Experimentally, bulk GeO2 (rutile, P42/mnm) has a band gap of 4.6 eV (single crystal, spectroscopic ellipsometry). At the GGA-PBE level, the (001) surface plane of alpha-cristobalite GeO2 (7.3-Å-thick slab) shows a theoretical E_gap of 2.12 eV.

At the GGA-PBE level, W substituting for Nb in NbMoCN (P3m1) (1 in 9) shows a lattice parameter a of 2.926 angstrom, a c of 5.776 angstrom, a doped-site bond distance d_avg, averaged over the 6 nearest neighbours of 2.215 angstrom and an atomic volume change ΔΩ/Ω_0 of -0.502 %.

At the GGA-PBEsol level, ordered Hf0.25Zr0.75O2 (I-42m, No. 121) shows a lattice parameter a of 5.060 angstrom and a c of 10.33 angstrom.

At the WC level, the (111) surface plane of L12 TiZn3 (11.1-Å-thick slab) (remark: doubtful: it includes the strain energy of another functional's geometry) shows a surface formation energy of 1.62 J m⁻².

At the r²SCAN level, a neutral O vacancy (V_O) (site 2 of 4) in ScInSi2O7 (C2, No. 5) (33-atom simulation cell) shows a theoretical widest DOS gap near the Fermi level E_F of 3.677 eV and a theoretical energy gap between occupied and unoccupied states of 3.677 eV.

According to PBE+D3(BJ), the (11-20) surface plane of ordered CaCl1.5Br0.5 (P-6m2, No. 187) (9.4-Å-thick slab) (remark: doubtful: it includes the strain energy of another functional's geometry) has a surface formation energy of 0.20 J m⁻².

At the SevenNet-l3i5 (machine-learned potential) level, neutral Mo on the Nb site (Mo_Nb) in NbMoN2 (P-6m2, No. 187) (36-atom supercell, elemental reference states) shows a formation energy of 0.77 eV.

According to PBE+D3(BJ), ordered InGa0.5Al0.5Se3 (Cm, No. 8) has a mean interlayer spacing ⟨d⟩ of 5.678 angstrom.

At the PBE+rVV10L level, a nanosheet of 1T-SnSSe (thickness of 3 layers) (remark: doubtful) shows an ionisation energy of 6.37 eV.

According to EAM (force field), Fe3Co2 (Fmmm) has an average volume per atom of 11.4 Å3/atom.

Experiment gives TiSi2 (Fddd) a work function of 4 eV (approximate mid-value of reported values). According to GGA-PBE, the (001) surface of C54 TiSi2 (Fddd) (10.6 Å film) has a work function Φ of 3.71 eV.

According to GGA-PBEsol, the (100) surface plane of HfThSi2O8 (I-4m2, No. 119) (6.9-Å-thick slab) has a CBM depth below vacuum of 3.03 eV.

According to PBE+D3(BJ), TiVS2Se2 (P3m1) has a lattice parameter a of 3.297 angstrom and a c of 12.01 angstrom.

According to MACE-MPA-0 (machine-learned potential), YLuHf4Zr2 (Pmm2, No. 25) has a ΔE_mix vs. P-6m2 LuHf2Zr and P-6m2 YHf2Zr of 0.845 meV per atom.

Measurements on SrTiO3 (perovskite) find a band gap of 3.2 eV (indirect, approximate). According to GGA-PBE, SrTiO3 (Amm2, No. 38) has a theoretical widest DOS gap near the Fermi level E_F of 1.944 eV and a theoretical energy gap between occupied and unoccupied states of 1.944 eV.

According to GGA-PBEsol, a neutral Zn vacancy in ZnTe (I-4m2) (under +1.5% of biaxial strain in the (001) plane, 32-atom cell, Zn-rich) has a formation energy of 2.28 eV.

At the GGA-PBEsol level, the (11-20) surface plane of ordered In0.2Al0.8Sb (R3m, No. 160) (6.6-Å-thick slab) shows a mean nearest-neighbour (NN) spacing of 2.682 angstrom, a z_max − z_min of the slab's atomic positions of 5.236 angstrom and a shortest interatomic contact of 2.652 angstrom.

At the GGA-PBEsol level, the (11-20) surface of hexagonal-diamond Ge (P63/mmc) (8.0 Å film, hydrogen-capped) shows an ionisation energy of 4.64 eV.

At the GGA-PBE level, the (010) surface plane of LaTaO4 (Cmc21, No. 36) (22.5-Å-thick slab) shows an ionisation energy of 6.09 eV.

According to HSEsol, a neutral Ge vacancy (V_Ge) in HfGeO4 (Cmmm, No. 65) (48-atom simulation cell) has a theoretical widest DOS gap near the Fermi level E_F of 1.850 eV, a theoretical energy gap between occupied and unoccupied states of 0.611 eV and a maximum site-projected spin moment of 0.675 μ_B.

In experiments on ZnSe2O5 (Pbcn), the formation enthalpy is -888.3 kJ/mol (298 K, approximate, derived from dissolution enthalpy, acid solution calorimetry). At the GGA-PBEsol level, ZnSe2O5 (Pbcn, No. 60) shows a formation energy of -1.00 eV atom⁻¹.

At the GGA-PBEsol level, Nb2Ti2CN3 (Cmmm, No. 65) shows a lattice parameter a of 6.103 angstrom, a b lattice parameter of 8.657 angstrom and a c of 3.057 angstrom.

According to GGA-PBEsol, the (010) surface plane of PbSi3CGe3 (Cm, No. 8) (7.7-Å-thick slab) has a mean nearest-neighbour (NN) spacing of 2.158 angstrom, a z_max − z_min of the slab's atomic positions of 5.982 angstrom and a shortest interatomic contact of 1.820 angstrom.

According to GGA-PBE, the (11-20) surface plane of Cd2AsCl (P3m1, No. 156) (8.9-Å-thick slab) has an ionisation energy of 5.14 eV.

According to PET-MAD-S 1.6 (machine-learned potential), ordered In0.75Ga0.25Te0.5Se0.5 (C2, No. 5) (remark: without LO-TO splitting) has a highest phonon wavenumber at q = 0 (without LO–TO splitting) of 237 cm^-1.

According to SCAN, MoReS4 (P-1, No. 2) has an average DOS within approximately ±0.4 eV of the Fermi level of 0.389 states/eV per atom.

At the PET-OMat-S+D3(BJ) (machine-learned potential) level, Sc2BiSbSe4Te2 (Cm) shows an average volume per atom of 26.5 Å3/atom.

Measurements on undoped Si (Fd-3m) find a band gap of 1.17 eV (indirect). According to HSE06@PBE, Ge substituting for Si in diamond cubic Si (Fd-3m) (1 in 32) has a theoretical widest DOS gap near the Fermi level E_F of 1.142 eV and a theoretical energy gap between occupied and unoccupied states of 1.142 eV.

At the r²SCAN+D3(BJ) level, In4TeSSe2 (Cm) (remark: doubtful: it includes the strain energy of another functional's geometry) shows a ΔE_mix vs. Cm In2TeSe and Cm In2SSe of 10.93 meV per atom.

Experimentally, bulk GeS (Pnma) has a smallest direct gap of 1.6 eV (single crystal, room-temperature absorption). At the rev-vdW-DF2 level, a nanosheet of orthorhombic GeS (thickness of 3 layers) shows a theoretical direct gap E_g,dir of 1.323 eV.

According to GGA-PBE, a N-for-O substitution (N_O) (site 3 of 3) in Ta2O5 (Cmmm, No. 65) (doped at 1 in 20, biaxially strained by +1.5% in the (001) plane) has a total spin magnetic moment of the cell of 1 μ_B and a maximum site-projected spin moment of 0.529 μ_B.

At the LDA level, a nanosheet of ZrTaSe4 shows a theoretical E_gap of 0.00 eV.